* NaAc2OsSe6 (space group Fm-3m): PBEsol lowest zone-center optical phonon frequency (negative if imaginary) -87.09 1/cm
* Ir-Rh-Pt-Al compound Ir₃Rh₃Pt₂Al₈ (space group Fmm2, #42), Fmm2 order with 43% unlike pairs: LDA+SOC density of states within about 0.4 eV of the Fermi energy 0.282 states/eV per atom
* PbSe (lead selenide) (space group I4/mmm, #139): OFR2 median optical transition energy E_med 2.838 eV
* Rb2NiF4 (space group I4/mmm), spins up-up-down: PBEsol ⟨d_NN⟩ 2.243 Å
* PbGeBr₄ (space group C2/m, #12): optB88-vdW (remark: doubtful: it includes the strain energy of another functional's geometry) energy relative to the C2 phase 0.330 meV atom⁻¹
* wurtzite AlAs: rSCAN average volume per atom 22.9 Å3/atom; vs experimental value: AlAs (F-43m): volume 22.67 Å³/atom (diffraction)
* K₆Fe₂O₅ (potassium iron oxide) (space group Cm, #8), +1.6% uniaxial strain along [001]: PBEsol+U (remark: doubtful: the result may owe much to the strain of another method's geometry) maximum spin magnetic moment on a single atom 3.585 μB
* NbMnGaC (space group P-6m2): r2SCAN (remark: doubtful) ΔE_f -0.36 eV/atom
* Ti-Mo-Rh compound Ti₂MoRh (space group P4/mmm, #123), P4/mmm order with 67% unlike pairs: RPA@r²SCAN total-energy difference E − E(ordered Fm3̄m) -20.07 meV atom⁻¹
* IrGe (iridium germanide) (space group P2₁/c, #14): r2SCAN ΔE_f -0.22 eV/atom; vs experimental value: IrGe (Pnma): formation enthalpy -66.21 kJ/mol, or -0.3431 eV/atom (direct synthesis calorimetry)
* Hf-Co-Ga compound Hf₃Co₄Ga (space group P4/mmm, #123): mBEEF (remark: doubtful: it includes the strain energy of another functional's geometry) ΔE_f -0.49 eV/atom
* CrCo₃S₄ (chromium cobalt sulfide) (space group P4̄3m, #215), +1% biaxial strain in the (001) plane: r2SCAN (remark: doubtful: the average over energy may be far from the value at the Fermi level itself, and can even change the other way) density of states within about 0.2 eV of the Fermi energy 0.826 states/eV per atom
* Ta₂NbGe₂Si₄ (space group Fmm2, #42): PBEsol density of states within about 0.2 eV of the Fermi energy 0.296 states/eV per atom, Hill shear modulus 138.1 GPa, E_Hill 329.6 GPa, Poisson's ratio (Hill) 0.194, polycrystalline longitudinal sound velocity 6.423 km s⁻¹, polycrystalline shear wave velocity 3.959 km s⁻¹
* SrNiCl₆ (strontium nickel chloride) (space group R3̄, #148): r2SCAN B_0 29 GPa
* LaCaPTe (space group R3m, #160): HSE12 calculated E_g^dir 2.317 eV, m_h* (harmonic average over directions) 0.354 m_0
* HfWO₄ (hafnium tungsten oxide) (space group P4/nmm, #129), +1% biaxial strain in the (001) plane: LDA density of states within about 0.4 eV of the Fermi energy 0.674 states/eV per atom